Simulation summary

We ran r2SCAN meta-GGA on Ta₄Nb₂C₃ (space group P3m1) and found that its cell volume per atom is 14 Å3/atom.

We ran DFT (PBEsol) on Li₂TeF₆ (space group P-31m) and found that its cell volume per atom is 12 Å3/atom.

When SrCu2O3 (space group Pmmn) is calculated with MACE-MPA-0 (machine-learned potential), the cell volume per atom is 14 Å3/atom.

We ran HSE06 hybrid DFT on Sc2Fe3Ir (space group R-3m) (remark: doubtful) and found that its cell volume per atom is 16 Å3/atom.

We ran HSE06 hybrid DFT on Ta2MoGa (space group P4/mmm) and found that its cell volume per atom is 17 Å3/atom.

We ran mBEEF on ZrTe (space group P4/nmm) (remark: doubtful: it relaxed to a cell whose proportions differ from the given one's by over 8%) and found that its cell volume per atom is 28 Å3/atom. Experiment gives ZrTe (P-6m2) a volume of 23.68 Å³/atom (diffraction).

When SrGe₂S₃ (space group P-3m1) is calculated with SCAN, the cell volume per atom is 22 Å3/atom.

We ran HSE06 hybrid DFT on SrRu₂GeP (space group I4mm) and found that its cell volume per atom is 18 Å3/atom.

When NbAu₄ (space group I4/m) is calculated with HSE06 hybrid DFT, the cell volume per atom is 17 Å3/atom.

We ran SOGGA11-X on MgCu₂SnTeSe₃ (space group Cm) and found that its cell volume per atom is 26 Å3/atom.

We ran r2SCAN meta-GGA on ZrTiNSe (space group R3m) and found that its cell volume per atom is 15 Å3/atom.

We ran MS2 on Si4C3Ge (space group P-43m) (at 8 GPa) and found that its cell volume per atom is 12 Å3/atom.